When InAlSb2 (P3m1) (on the lattice of GaAlSb2) is calculated with PBE, the calculated smallest direct gap is 0.476 eV.
When TaNbC2 (P-6) (at 5 GPa) is calculated with PET-OMat-S (machine-learned potential), the volume is 12.1 Å³/atom.
When CaI2 (P-3m1) is measured, the band gap is 6.0 eV. We ran HSE06@PBE on CaI₂ (Pnnm) and found that its calculated band gap is 4.63 eV.
In the lab, unstrained GaInO3 (β-Ga2O3 type, C2/m) shows a band gap of 3.3 eV (approximate). We ran LAK on GaInO₃ (R3̄) (uniaxial strain ∥ [11̄00]: -2.4%, transverse dimensions constant) and found that its calculated smallest direct gap is 2.740 eV.
When AlSc₄N₅ (R3̄m) (-2.4% strain applied along the [0001] axis) is calculated with PBEsol, the mean transverse strain is 0.467 %.
When CdSiSb2 (P4/mmm) is calculated with SevenNet-0 (machine-learned potential), the energy of formation is 0.27 eV/atom.
We ran PET-OMat-S (machine-learned potential) on Zr₃CN₂ (Immm) and found that its bulk modulus is 233 GPa.
Experimentally, Pb2Pd (I4/mcm) has a volume of 22.95 Å³/atom (diffraction). We ran PBEsol on Pb₂Pd (I4/mcm) and found that its volume is 22.9 Å³/atom.